PBE predicts that EuNi2Ge2 (europium nickel germanide) (I4/mmm) (uniaxial ε_[110] = -1.5%, ε⊥ = 0) (remark: doubtful) has an electronic density of states near the Fermi level (within about 0.2 eV) of 1.311 states/eV per atom and a DOS spin polarization near EF of 44.87 %.
PBEsol predicts that LaIrGe3 (I4mm) (on the lattice of LaFeGe3) has an electronic density of states near the Fermi level (within about 0.2 eV) of 0.285 states/eV per atom, an isotropically averaged Drude plasma energy of 4.011 eV, an ωp (basal plane) of 3.872 eV, an ωp ∥ c of 4.275 eV, a (ρλ)_avg over directions of 19.49 10⁻¹⁶ Ω m² and an in-plane ρ0 × λ (⊥ c) of 21.55 10⁻¹⁶ Ω m².
r²SCAN predicts that Al2NP (P-3m1) has an electronic density of states near the Fermi level (within about 0.2 eV) of 0.278 states/eV per atom and an average vF of 10.48 10⁵ m/s.
PBE gives TaWTi2Si4 (tantalum tungsten titanium silicide) (Pmm2) (-1% isotropic strain within the (100) plane) an electronic density of states near the Fermi level (within about 0.2 eV) of 0.432 states/eV per atom.
WC predicts that ThCr2Si2-type LaCo2P2 (I4/mmm) has an electronic density of states near the Fermi level (within about 0.2 eV) of 0.729 states/eV per atom, a DOS spin polarization near EF of 34.51 % and a maximum atom-resolved spin moment of 0.423 μB. In experiments on it, the ordered moment is 0.44 μB (tetragonal ThCr2Si2-type, for Co, neutron powder diffraction).
PBE predicts that TiMoSi (titanium molybdenum silicide) (P-62m) has an electronic density of states near the Fermi level (within about 0.2 eV) of 0.926 states/eV per atom.
WC gives V4N (Pm-3m) an electronic density of states near the Fermi level (within about 0.2 eV) of 1.240 states/eV per atom.
PBEsol gives Ti3AlC (titanium aluminum carbide) (Pm-3m) an electronic density of states near the Fermi level (within about 0.2 eV) of 0.585 states/eV per atom.
PBEsol gives scandium antimonide (Fm-3m) (lattice parameters set to ScBi values) an electronic density of states near the Fermi level (within about 0.2 eV) of 0.187 states/eV per atom and an average vF of 6.044 10⁵ m/s.
revPBE gives NiAl (Amm2) (started as Pm) an electronic density of states near the Fermi level (within about 0.2 eV) of 0.525 states/eV per atom and an energy relative to the Amm2 phase of 0.47 meV/atom.
AM05 gives IrCu2 (I4/mmm) (-1.5% biaxial strain in the (110) plane) an electronic density of states near the Fermi level (within about 0.2 eV) of 0.889 states/eV per atom, an average vF of 3.770 10⁵ m/s, an E_strain of 4.659 meV/atom and a ⟨σ∥⟩ (tension positive) of -4.155 GPa.
PBEsol predicts that cubic calcium ruthenium trioxide has an electronic density of states near the Fermi level (within about 0.2 eV) of 0.612 states/eV per atom, a DOS spin polarization near EF of 13.68 % and a maximum atom-resolved spin moment of 0.954 μB.
PBE gives Ga3AlN2As2 (Cmm2) an electronic density of states near the Fermi level (within about 0.2 eV) of 0.125 states/eV per atom.
WC gives fluorite-type Al2Cu (Fm-3m) (at 20 GPa) an electronic density of states near the Fermi level (within about 0.2 eV) of 0.261 states/eV per atom and an average vF of 11.56 10⁵ m/s.
PBEsol gives AuCu3-type ScIn3 (Pm-3m) an electronic density of states near the Fermi level (within about 0.2 eV) of 0.491 states/eV per atom, a G_VRH of 27.09 GPa, a VRH Young's modulus of 71.42 GPa, an elastic stiffness coefficient c11 of 103.0 GPa, an elastic stiffness coefficient c12 of 46.76 GPa and an elastic stiffness coefficient c44 of 26.41 GPa.
optB86b-vdW gives the Pd-Pb compound PdPb2 (I4/mcm) (+1% isotropic strain within the (001) plane) an electronic density of states near the Fermi level (within about 0.2 eV) of 0.491 states/eV per atom, an E_strain of 1.748 meV/atom and a ⟨σ∥⟩ (tension positive) of 1.177 GPa.